LDA run on ZrCrCN in P3m1, (11-20) surface, 9.1 Å film finished: calculated E_gap = 0.00 eV
r²SCAN run on boron phosphide (BP) in P6₃/mmc, hexagonal, isolated sheet, 2 layers finished: electron affinity χ = 4.76 eV
GGA-PBE run on Sn₂Si₃C₂Ge₃ in P1, triclinic, neutral Si vacancy (site 2 of 3), 30-atom cell, from the pure elements finished: defect formation enthalpy ΔH_f = 2.52 eV
r²SCAN run on BaPb₃ in R3̄m, rhombohedral, (0001) surface, 22.9 Å film finished: calculated E_gap = 0.00 eV; vs experimental value: bulk BaPb3 (R-3m): band gap 0 eV (a metal, no gap)